Simulation summary

[GGA-PBEsol] monoclinic Al5 Co2 Ir1 Ni1 Pt1 (Cm, #8): volume per atom = 12.5 Å^3/atom
[DFT-LDA] ZrTiO4 (P-421m) (remark: doubtful: it includes the strain energy of another functional's geometry): enthalpy of formation = -3.57 eV/atom; vs lab value: ZrTiO4 (alloy, Pbcn): formation enthalpy -2024 kJ/mol, or -3.496 eV/atom (298.15 K, oxide-melt solution calorimetry)
[PET-OMat-S (machine-learned potential)] rhombohedral Co1 Ru5 (R32, #155), (101̄0) facet, 8.0 Å thick: surface energy γ = 3.09 J m-2
[r²SCAN] triclinic Ag2 Ba1 S3 Se1 Sn1 (P1, #1), phosphorus atom occupying a selenium lattice site (PSe), site fraction 1/4: energy of substitution = 1.66 eV